When Si3C5 (space group P-43m) is calculated with PET-OMat-S (machine-learned potential), the average volume per atom is 9.3 A^3/atom.
When KTlAl2H8 (space group Cmmm) is calculated with DFT-PBEsol, the lowest q = 0 optical phonon frequency ν_opt (minus sign if imaginary) is 16.27 1/cm.
When MgSn3O4 (space group Cm) (+1.2% uniaxial strain along [001]) is calculated with PBE0@PBE, the calculated minimum direct energy gap is 2.720 eV.
We ran DFT-r2SCAN on fluorite-type CoSi2 (space group Fm-3m) and found that its density of states at the Fermi level is 0.321 states/eV per atom, its mean Fermi velocity ⟨v_F⟩ is 7.950 10⁵ m/s, its polycrystalline shear modulus in the Voigt-Reuss-Hill approximation is 78.13 GPa, its Hill Young's modulus E_H is 207.0 GPa, its elastic modulus C11 is 267.7 GPa and its elastic modulus C12 is 161.7 GPa. Experimentally, CoSi2 (Fm-3m) has a Young's modulus of 160 GPa, a C11 of 225 GPa (single crystal, 298 K, ultrasonic) and a C12 of 138 GPa (single crystal, 298 K, ultrasonic).
When ZrTa5C6 (space group P-3m1) (-3% biaxial strain in the (0001) plane) is calculated with DFT-PBE, the average volume per atom is 11.1 A^3/atom.
When Ru3Ni (space group Pmmm) is calculated with MACE-MPA-0 (machine-learned potential), the average volume per atom is 13.3 A^3/atom.
We ran EAM (force field) on AgPb (space group Pm-3m) (remark: without LO-TO splitting) and found that its highest Γ-point phonon frequency is 105 1/cm.
When MoNi (space group P4/mmm) (+0.8% biaxial strain in the (001) plane) is calculated with rSCAN, the N(E) within ~0.2 eV of E_F is 0.957 states/eV per atom and the mean Fermi velocity ⟨v_F⟩ is 4.133 10⁵ m/s.
We ran DFT-r2SCAN on Ti3Nb3Al2C4 (space group P-3m1) (+1% biaxial strain in the (0001) plane) and found that its N(E) within ~0.4 eV of E_F is 0.306 states/eV per atom, its energy relative to the unstrained structure is 3.145 meV per atom and its ⟨σ_∥⟩ (tension positive) is 4.021 GPa.
When BaCr2O5 (space group C2/m) is calculated with PBE+U, the calculated band gap on the k-point mesh, which may exceed the true gap (0 if below 0.1 eV) is 0.00 eV.
We ran revTPSS on Fe2CoZn (space group P4/mmm) (on the lattice of Fe2CoAl) and found that its magnetic moment per atom is 1.67 μB/atom.
When GeTiO4 (space group P-3m1) is calculated with DFT-PBE, the average volume per atom is 23.2 A^3/atom.
We ran MACE-MPA-0 (machine-learned potential) on Hf4WC5 (space group R-3m) (+0.5% biaxial strain in the (0001) plane) and found that its average volume per atom is 12.1 A^3/atom.
We ran PET-OMat-S (machine-learned potential) on Li3CaMnN3 (space group R-3) and found that its formation energy from the elements is -0.74 eV per atom.
When MgZn2O3 (space group Cc) (-1.5% uniaxial strain along [001]) is calculated with DFT-PBEsol, the a-axis lattice constant is 9.732 angstrom, the b-axis length is 5.653 angstrom, the lattice parameter c is 6.049 angstrom, the volumetric mass density is 4.762 g/cm^3, the avg. NN distance r_NN is 1.966 angstrom and the minimum distance from Zn to its nearest neighbors is 1.969 angstrom.
When L12 TiPt3 is calculated with DFT-PBEsol, the average volume per atom is 14.8 A^3/atom. Experimentally, TiPt3 (Pm-3m) has a volume of 14.80 Å³/atom (diffraction).
We ran r2SCAN+D3(BJ) on B1 ErAs and found that its magnetic moment per atom is 1.45 μB/atom.
When ordered Hf0.5Ti0.5O2 (space group I-4m2) is calculated with DFT-PBE, the directionally averaged hole effective mass (harmonic mean) is 2.598 mₑ.
When FeB-type TiSi (space group Pnma) (-1.5% uniaxial strain along [100]) is calculated with DFT-PBEsol, the longest Si–neighbour distance in the first coordination sphere is 2.721 angstrom and the ⟨ε_⊥⟩ is 0.408 %.
When Lu2Ge2O5 (space group P-3m1) (at 6 GPa) is calculated with BLYP, the calculated band gap E_g is 0.83 eV.
When hexagonal CdSe is calculated with DFT-PBEsol, the bulk modulus B is 53 GPa. Experiment gives it a bulk modulus of 53 GPa (wurtzite).
When FeBN2 (space group P-3m1) (at 8 GPa) is calculated with rev-vdW-DF2, the a-axis lattice constant is 2.569 angstrom, the lattice parameter c is 12.07 angstrom, the volumetric mass density is 4.556 g/cm^3 and the avg. NN distance r_NN is 1.614 angstrom.
When Sn4SSe3 (space group Pm) is calculated with rev-vdW-DF2, the volumetric mass density is 5.780 g/cm^3, the avg. NN distance r_NN is 2.738 angstrom, the a-axis lattice constant is 4.430 angstrom, the b-axis length is 4.159 angstrom, the lattice parameter c is 11.60 angstrom and the angle β between the conventional lattice vectors a and c is 90.02 degrees.
When FeCo2Ni3 (space group P2/m) (+1.5% biaxial strain in the (001) plane) is calculated with DFT (LDA), the longest Co–neighbour distance in the first coordination sphere is 2.488 angstrom and the (001) out-of-plane strain is -0.837 %.